First-principles data

With SCAN, we obtain for the (001) surface of rock-salt YbS (space group Fm-3m) (17.0 Å film) (remark: 4f levels left out) a calculated lowest direct bandgap of 2.212 eV.

Calculations on the ordered Cd₀.₅Zn₀.₅Te (110) surface (space group #122) (11.1 Å thick) with HSE06 yield a calculated lowest direct bandgap of 2.362 eV.

Calculations on a sheet of 4H-SnS2 (space group P63mc) (3 layers) with HSE06@PBE yield a calculated lowest direct bandgap of 2.384 eV. In the lab, bulk SnS2 (CdI2 type (C6), P-3m1) shows a smallest direct gap of 2.88 eV (direct transition, optical absorption).

With HSE06@PBE, we obtain for the corundum-type indium(III) oxide (0001) surface (space group #167) (4.8 Å thick) a calculated lowest direct bandgap of 2.689 eV. When bulk In2O3 (Ia-3) is measured, the optical gap is 3.7 eV (roughly, the onset of strong absorption, above a weak onset, at an unstated temperature).

With HSE06@PBE, we obtain for the ordered Ga₀.₅Al₀.₅N (112̄0) surface (space group #156) (4.7 Å thick) a calculated lowest direct bandgap of 2.849 eV.

With HSE06, we obtain for the ordered Sc₀.₅Al₀.₅N (112̄0) surface (space group #156) (10.0 Å thick) a calculated lowest direct bandgap of 3.216 eV.

Calculations on a two-dimensional structure of Bi₄SSeTe₄ (space group #12) (thickness of 2 layers) with HSE06@PBE yield a calculated lowest direct bandgap of 0.884 eV.

Calculations on a (10-10) film of BaCl2 (about 14 Å thick, with I for the outermost Cl) with HSE06@PBE yield a calculated lowest direct bandgap of 4.644 eV.

With HSE06@PBE, we obtain for ordered InSe₀.₅S₀.₅ (space group #6) a calculated lowest direct bandgap of 1.300 eV.

With revPBE, we obtain for the (110) surface of zinc-blende CdTe (space group F-43m) (9.3 Å film) a calculated lowest direct bandgap of 1.443 eV. Experimentally, bulk CdTe (zincblende, F-43m) has a band gap of 1.56 eV (300 K).

Calculations on a sheet of SnSSe (space group P2/m) (1 layer) with r²SCAN+D3(BJ) yield a calculated lowest direct bandgap of 1.265 eV.

With r²SCAN+rVV10, we obtain for the (100) surface of ThOSe (space group P4/nmm) (10.0 Å film) a calculated lowest direct bandgap of 1.821 eV. As measured, bulk ThOSe (P4/nmm) has a band gap of 1.65 eV (single crystal, single-crystal optical absorption).

Calculations on a (110)-oriented slab of mercury selenide (approx. thickness 9 Å, Te instead of the outermost Se) with HSE06 yield a calculated lowest direct bandgap of 1.172 eV.

Calculations on ordered CdS₀.₅Se₀.₅ (space group #156) with HSEsol yield a calculated lowest direct bandgap of 1.518 eV.

With HSE06, we obtain for the rock-salt cadmium sulphide (110) surface (space group #225) (9.5 Å thick) a calculated lowest direct bandgap of 0.585 eV. In experiments on bulk CdS (P63mc), the band gap is 2.4 eV (bulk).

With optB88-vdW, we obtain for HfZrSe4 (space group C2/m) a calculated lowest direct bandgap of 0.428 eV.